Ca3CdHg2 [P-3m1]
functional: PET-OMAD-S (machine-learned potential)
G_VRH: 20.84 GPa
VRH-averaged elastic modulus E: 52.87 GPa
maximum zone-centre phonon frequency ω_max of the modelled cell: 172.3 cm-1
mixing enthalpy with respect to Pm-3m CaHg and Pm-3m CaCd: 0.180 meV/atom
Poisson's ratio ν_H in the Hill approximation: 0.268
polycrystalline longitudinal sound velocity: 3.124 km/s

Pb [Fm-3m]
functional: PET-OMAD-S (machine-learned potential)
G_VRH: 8.08 GPa
VRH-averaged elastic modulus E: 22.67 GPa
single-crystal elastic constant C11: 44.47 GPa
single-crystal elastic constant C12: 36.15 GPa
single-crystal elastic constant C44: 12.58 GPa
maximum zone-centre phonon frequency ω_max of the modelled cell: 59.06 cm-1
expt.: shear modulus 5.59 GPa (cast), Young's modulus 15.7 GPa (fcc), C11 48.3 GPa (fcc, single crystal, 298 K), C12 40.9 GPa (single crystal), C44 14.4 GPa (single crystal, 293 K, adiabatic, vibrating rod resonance)

Pt3Al [I4/mcm, no. 140]
functional: PET-OMAD-S (machine-learned potential)
G_VRH: 86.75 GPa
VRH-averaged elastic modulus E: 231.2 GPa
single-crystal elastic constant C11: 374.0 GPa
single-crystal elastic constant C12: 145.4 GPa
single-crystal elastic constant C13: 177.6 GPa
single-crystal elastic constant C33: 325.6 GPa

Ba2SO [P4/mmm, no. 123]
functional: PBEsol
G_VRH: 30.34 GPa
VRH-averaged elastic modulus E: 76.81 GPa
maximum zone-centre phonon frequency ω_max of the modelled cell: 223.5 cm-1
Poisson's ratio ν_H in the Hill approximation: 0.266
polycrystalline longitudinal sound velocity: 4.375 km/s
transverse elastic wave velocity in the polycrystal: 2.471 km/s

half-Heusler hafnium nickel tin [F-43m, no. 216]
functional: PBEsol
G_VRH: 84.31 GPa
VRH-averaged elastic modulus E: 210.9 GPa
single-crystal elastic constant C11: 265.5 GPa
single-crystal elastic constant C12: 78.83 GPa
single-crystal elastic constant C44: 78.76 GPa
expt.: shear modulus 65.9 GPa (half-Heusler, isotropic polycrystal, printed as c44, RUS), Young's modulus 161.1 GPa (half-Heusler, polycrystal, RUS)

B2 MgHg
functional: PET-OMAD-S (machine-learned potential)
G_VRH: 15.02 GPa
VRH-averaged elastic modulus E: 41.13 GPa
single-crystal elastic constant C11: 63.44 GPa
single-crystal elastic constant C12: 46.83 GPa
single-crystal elastic constant C44: 22.33 GPa
Poisson's ratio ν_H in the Hill approximation: 0.369

MgAg2In [Fm-3m, no. 225]
functional: PET-OMAD-S (machine-learned potential)
G_VRH: 16.07 GPa
VRH-averaged elastic modulus E: 45.03 GPa
single-crystal elastic constant C11: 77.52 GPa
single-crystal elastic constant C12: 74.55 GPa
single-crystal elastic constant C44: 46.70 GPa
Poisson's ratio ν_H in the Hill approximation: 0.401

rocksalt strontium telluride [Fm-3m, no. 225]
functional: PBEsol
G_VRH: 21.78 GPa
VRH-averaged elastic modulus E: 54.30 GPa
single-crystal elastic constant C11: 86.28 GPa
single-crystal elastic constant C12: 10.37 GPa
single-crystal elastic constant C44: 14.76 GPa
maximum zone-centre phonon frequency ω_max of the modelled cell: 128.0 cm-1

W7Ta [Pm-3]
functional: PBEsol
G_VRH: 124.6 GPa
VRH-averaged elastic modulus E: 328.5 GPa
single-crystal elastic constant C11: 593.3 GPa
single-crystal elastic constant C12: 154.5 GPa
single-crystal elastic constant C44: 83.74 GPa
Poisson's ratio ν_H in the Hill approximation: 0.318

HfZrBSi [P4/mmm, no. 123]
functional: MACE-MPA-0 (machine-learned potential)
G_VRH: 73.78 GPa
VRH-averaged elastic modulus E: 188.8 GPa
single-crystal elastic constant C11: 242.0 GPa
single-crystal elastic constant C12: 170.0 GPa
single-crystal elastic constant C13: 17.34 GPa
single-crystal elastic constant C33: 389.0 GPa

zincblende gallium antimonide [F-43m, no. 216], -1% biaxial strain in the (001) plane
functional: PBEsol
G_VRH: 31.31 GPa
VRH-averaged elastic modulus E: 78.94 GPa
total energy per atom referenced to zero strain: 1.670 meV/atom
mean in-plane stress (negative in compression): -0.876 GPa
Poisson's ratio ν_H in the Hill approximation: 0.261
polycrystalline longitudinal sound velocity: 4.139 km/s
expt.: unstrained GaSb (F-43m): shear modulus 34.2 GPa (isotropic average of measured elastic constants), longitudinal speed of sound 4.3 km/s; unstrained GaSb (sphalerite, F-43m): Poisson's ratio 0.3; unstrained GaSb (zincblende, F-43m): Young's modulus 88 GPa (isotropic polycrystal average)

wurtzite boron phosphide, -1.2% biaxial strain in the (11-20) plane
functional: PBEsol
G_VRH: 167.9 GPa
VRH-averaged elastic modulus E: 386.4 GPa
total energy per atom referenced to zero strain: 4.894 meV/atom
mean in-plane stress (negative in compression): -5.712 GPa
Poisson's ratio ν_H in the Hill approximation: 0.150
expt.: unstrained BP (F-43m): shear modulus 136 GPa, Young's modulus 324 GPa, Poisson's ratio 0.15 (polycrystal, derived from nanoindentation modulus and X-ray bulk modulus)